First-principles data

SeTeZn₂ (R3m) | Stillinger-Weber (force field) | mean atomic volume: 25.6 Å³/atom
Ge₃Ti₄V (I4/mcm) | r2SCAN | mean atomic volume: 15.4 Å³/atom
Tl2MnSnCl6 (R-3) | PBEsol (remark: not the ground state) | mean atomic volume: 27.5 Å³/atom
HfZrSSe3 (Cm) | r²SCAN+D3(BJ) | mean atomic volume: 24.6 Å³/atom
WN2 (P6422) | MACE-MPA-0 (machine-learned potential) | mean atomic volume: 21.3 Å³/atom [experiment: WN2 (R-3m): volume 13.18 Å³/atom (diffraction)]
Cd₂Cu₄S₅Si₂Te₃ (Pm) | r2SCAN | mean atomic volume: 22.2 Å³/atom
PdAu4SnAs2 (Immm) | PBEsol | mean atomic volume: 18.8 Å³/atom
Ta2NbVN4 (P-6m2) | PBEsol | mean atomic volume: 10.1 Å³/atom
La₃Zn₂ (I4/mmm) | vdW-DF3-opt2 | mean atomic volume: 27.6 Å³/atom
Mo₁₀Ta₂Ti₃W (Pmmm) | MACE-MPA-0 (machine-learned potential) | mean atomic volume: 16.1 Å³/atom
Hf₄S₇Se (Cm) | MACE-MPA-0+D3(BJ) (machine-learned potential) | mean atomic volume: 21.9 Å³/atom
Mg2NH (Fd-3m) | r2SCAN | mean atomic volume: 11.0 Å³/atom
Sr2CuGaO3S (P4/nmm) | r2SCAN | mean atomic volume: 14.7 Å³/atom
Ge₂S₅Se₅Sn₃ (Cm) | SevenNet-l3i5+D3(BJ) (machine-learned potential) | mean atomic volume: 23.2 Å³/atom
Cd₃Hg₂S₂Se₃ (Cm) | PET-MAD-S 1.6 (machine-learned potential) | mean atomic volume: 27.7 Å³/atom
IrPTi (P-62m) | PET-OMat-S (machine-learned potential) | mean atomic volume: 14.2 Å³/atom
BaPbSnTe₃ (C2/m) | PET-MAD-S 1.6 (machine-learned potential) | mean atomic volume: 36.9 Å³/atom
Ag₅MgPd₆ (Cmmm) | r²SCAN+D3(BJ)-ATM | mean atomic volume: 15.8 Å³/atom
AgF₂LiPb₂Te₂ (P-4m2) | r2SCAN | mean atomic volume: 22.4 Å³/atom
Ag₂Li₃Lu (C2/m) | PBEsol | mean atomic volume: 18.5 Å³/atom
AsBe₂GeP₃Si (P1) | HSE06 | mean atomic volume: 17.5 Å³/atom
Fr₂Ni₃S₄ (Fmmm) | r2SCAN | mean atomic volume: 25.8 Å³/atom
FeB4 (Pnnm) | r2SCAN | mean atomic volume: 7.1 Å³/atom [experiment: volume 7.28 Å³/atom (diffraction)]
Cu₃La₂PtY₂ (Pmm2) | vdW-DF2 | mean atomic volume: 25.6 Å³/atom
F₃HMg₈N₄ (R-3m) | PBEsol | mean atomic volume: 11.0 Å³/atom
Pt₃RhSb₈ (R-3) | SOGGA | mean atomic volume: 21.9 Å³/atom
GaIrZr₄ (I422) | r²SCAN+SOC | mean atomic volume: 20.1 Å³/atom
LaRh (P2₁/m) | HSE06 | mean atomic volume: 23.5 Å³/atom
kotulskite (PdTe) | PET-OMAD-S (machine-learned potential) | mean atomic volume: 21.1 Å³/atom [experiment: volume 21.17 Å³/atom (diffraction)]
AlHf₂Nb (Cmcm) | r2SCAN | mean atomic volume: 19.3 Å³/atom
MgNi₃Ti₂ (P4/mmm) | r2SCAN | mean atomic volume: 13.8 Å³/atom
O₁₄PbSrTi₆ (Pm) | MACE-MPA-0+D3(BJ) (machine-learned potential) | mean atomic volume: 12.3 Å³/atom